Calculated properties

With rSCAN, we obtain for rock-salt BaTe a shear modulus (Hill average) of 18.03 GPa, a Young's modulus (Hill average) of 45.11 GPa, an elastic constant C11 of 72.14 GPa, an elastic constant C12 of 9.17 GPa and an elastic constant C44 of 12.20 GPa.
With DFT (PBEsol), we obtain for BaPbTi2O6 (P4/mmm, #123) a volume of 12 Å³ per atom.
With LAK, we obtain for Nb a bulk modulus of 160 GPa. Measurements on Nb (Im-3m) find a bulk modulus of 171 GPa (isothermal, K' fixed at ultrasonic value, high-pressure X-ray diffraction).
Calculations on WVS4 (P-6m2, #187) with r2SCAN meta-GGA yield a density of states within about 0.2 eV of the Fermi level of 0.168 states/eV per atom, a spin polarisation near the Fermi level of -71.29 % and a largest spin moment on one atom of 0.948 μB.
With DFT (PBE), we obtain for Cs2LiAlI6 (P4/mmm, #123) a density of 4.212 g/cm³, a mean distance to the nearest neighbour of 3.054 Å, a lattice constant a of 5.880 Å, a lattice constant c of 12.10 Å and a mean distance from the Li site to its 6 nearest neighbours of 3.101 Å.
With DFT (PBEsol), we obtain for Al5BN6 (R3) (+1% biaxial strain in the (0001) plane) a volume of 10 Å³ per atom.
With Stillinger-Weber (force field), we obtain for Zn4TeSe3 (P-43m) (at 8 GPa) a volume of 22 Å³ per atom.
Calculations on HfZr2NbO8 (Pmm2, #25) with MACE-MPA-0 (machine-learned potential) yield a volume of 11 Å³ per atom.
Calculations on PdPtNi2O4 (C2/m, #12) (-2.4% (100) biaxial strain) with DFT-LDA yield a volume of 10 Å³ per atom.
Calculations on Na4PNI2 (P3m1, #156) with DFT (PBE) yield an energy of formation of -0.7 eV per atom.
Calculations on CaAgCoAs2 (I-4m2, #119) (-1% (001) biaxial strain) with r2SCAN meta-GGA yield a density of states within about 0.4 eV of the Fermi level of 0.466 states/eV per atom and a largest spin moment on one atom of 1.756 μB.
With DFT-LDA, we obtain for GaAlAs2 (Cm, #8) a mean electron mass of 0.07 electron masses.
Calculations on TaNbWC3 (P3m1, #156) with MACE-MPA-0 (machine-learned potential) yield an energy of formation of -0.3 eV per atom.
Calculations on ZrNbFe4 (F-43m, #216) with SevenNet-0 (machine-learned potential) yield a volume of 14 Å³ per atom.
With rSCAN, we obtain for In4GaAlAs6 (Cm, #8) a hole mass (harmonic mean over directions) of 0.077 m_e.
Calculations on HfZr2NbN4 (R3m, #160) (ε_[0001] = -1.5%, uniaxial) with r2SCAN meta-GGA yield a density of states within about 0.2 eV of the Fermi level of 0.341 states/eV per atom, an energy relative to the unstrained cell of 2.650 meV/atom and a uniaxial stress, positive in tension of -4.690 GPa.
With DFT (PBE), we obtain for MgO (P4_2/mnm, #136) (ε_[001] = +2%, uniaxial) a hole mass (harmonic mean over directions) of 2.025 m_e, an energy relative to the unstrained cell of 1.902 meV/atom and a uniaxial stress, positive in tension of 2.400 GPa.
With MACE-MPA-0 (machine-learned potential), we obtain for LaYLu2O6 (P-3m1, #164) (remark: without LO-TO splitting) a top optical phonon of 591 cm⁻¹.
With MACE-MPA-0+D3(BJ) (machine-learned potential), we obtain for W3MoSe8 (P-6m2, #187) (-2% (0001) biaxial strain) an energy relative to the unstrained cell of 11.69 meV/atom and a mean in-plane stress, positive in tension of -4.740 GPa.
Calculations on orthorhombic tridymite (SiO2) (C222_1, #20) (ε_biax = +2% in the (001) plane, all other strains zero) with HSE06@PBE yield a theoretical smallest direct gap of 7.338 eV. Experiment gives unstrained SiO2 (P42/mnm) an optical gap of 8.75 eV (single crystal, 290 K, optical absorption threshold).
With DFT (PBEsol), we obtain for InAlP2 (P3m1, #156) (remark: without LO-TO splitting) a top optical phonon of 411 cm⁻¹.
With DFT (PBE), we obtain for Ge7C (P-43m, #215) a lowest optical phonon at the zone centre (negative if imaginary) of 83.15 cm⁻¹.
With PET-MAD-S 1.6 (machine-learned potential), we obtain for InGaO3 (R32, #155) (ε_biax = +2% in the (0001) plane, all other strains zero) an energy relative to the unstrained cell of 13.48 meV/atom and a mean in-plane stress, positive in tension of 9.264 GPa.
With revPBE+D3(BJ), we obtain for AuIn (P4/mmm, #123) (ε_[001] = +1%, uniaxial) (remark: without LO-TO splitting) a top optical phonon of 109 cm⁻¹.